spinel Y₂CdSe₄; HSE06@PBE; theoretical minimum direct energy gap 1.496 eV
Ca2Ta2O7 (Fd-3m); HSE06@PBE; theoretical minimum direct energy gap 4.315 eV
Au₆Cs₄S₅ (P31m, no. 157); r2SCAN; theoretical minimum direct energy gap 2.600 eV
Mg₃FeS₈ (R3̄, no. 148), -4.5% biaxial strain in the (11-20) plane, other dimensions held; PBE; theoretical minimum direct energy gap 0.788 eV
AlInSb₂ (P3m1, no. 156); LDA; theoretical minimum direct energy gap 0.522 eV
MoWS₂Se₂ (Pm, no. 6), +2% biaxial strain in the (001) plane, other dimensions held; HSE06; theoretical minimum direct energy gap 1.704 eV [expt.: MoWS2Se2 (alloy, P63/mmc): optical gap = 1.74 eV (nanostructure, UV-Vis absorbance)]
Li₃SI (R3, no. 146); HSE06@PBE; theoretical minimum direct energy gap 4.492 eV
GeSi₇ (R3m, no. 160); LAK; theoretical minimum direct energy gap 2.032 eV